Calculated properties

## H6 La1 Na1 Ru1 [F-43m]
DFT-PBEsol results
average volume per atom: 10 Å3/atom

## Al1 Cu1 Ga1 [F-43m]
DFT-HSE06 results
DOS within ~0.2 eV of E_F: 0.242 states/eV per atom
average Fermi velocity: 13.61 10⁵ m/s
Hill shear modulus: 46.87 GPa
Hill Young's modulus E_H: 120.3 GPa
C11: 136.9 GPa
C12: 70.25 GPa

## delafossite copper gallium oxide
DFT-PBEsol results
average volume per atom: 11 Å3/atom
lab value: volume = 11.32 Å³/atom (diffraction)

## Au2 Ca1 In2 [I4/mmm]
DFT-HSE06 results
calculated band gap E_g: 0.0 eV

## lanthanum hafnate [C2/m]
r2SCAN+D3(BJ)-ATM results
calculated minimum vertical band gap: 4.752 eV

## Cu1 V1 [Pm-3m]
BLYP results
formation energy from the elements: 0.3 eV/atom

## Al1 Cu1 Ru1 [P4/nmm]
DFT-r2SCAN results
lattice constant a: 2.945 Å
cell length c: 8.851 Å
mass density: 8.287 g/cm^3
average nearest-neighbor distance: 2.518 Å

## Au1 Ba1 Ga1 Ge2 [I-4m2]
DFT-r2SCAN results
average volume per atom: 23 Å3/atom

## Nb1 S4 Y1 [P2/c]
DFT-PBEsol results
average volume per atom: 21 Å3/atom

## L12 VRh₃
DFT (LDA) results
DOS within ~0.2 eV of E_F: 0.589 states/eV per atom
average Fermi velocity: 4.911 10⁵ m/s

## Mg1 S4 W1 [P2/c]
PET-OMAD-S (machine-learned potential) results
frequency of the lowest Γ-point optical mode (negative values denote imaginary frequencies): 50.57 cm-1

## Ag1 Au4 In1 [C2/m]
rev-vdW-DF2 results
calculated band gap E_g: 0.0 eV

## rock-salt zirconium monosulfide [Fm-3m]
rev-vdW-DF2 results
average volume per atom: 18 Å3/atom
lab value: ZrS (P4/nmm): volume = 19.88 Å³/atom (diffraction)

## Hg4 Mg1 Se1 Te4 [Imm2]
DFT-r2SCAN results
average volume per atom: 34 Å3/atom

## La2PtPdP2 [P-6m2]
PET-OMat-S (machine-learned potential) results
bulk modulus K: 107 GPa

## rhombohedral indium monoselenide, (0001) biaxial strain, ε_∥ = +2.4%, ε_⊥ = 0
r2SCAN+D3(BJ) results
frequency of the lowest Γ-point optical mode (negative values denote imaginary frequencies): 40.35 cm-1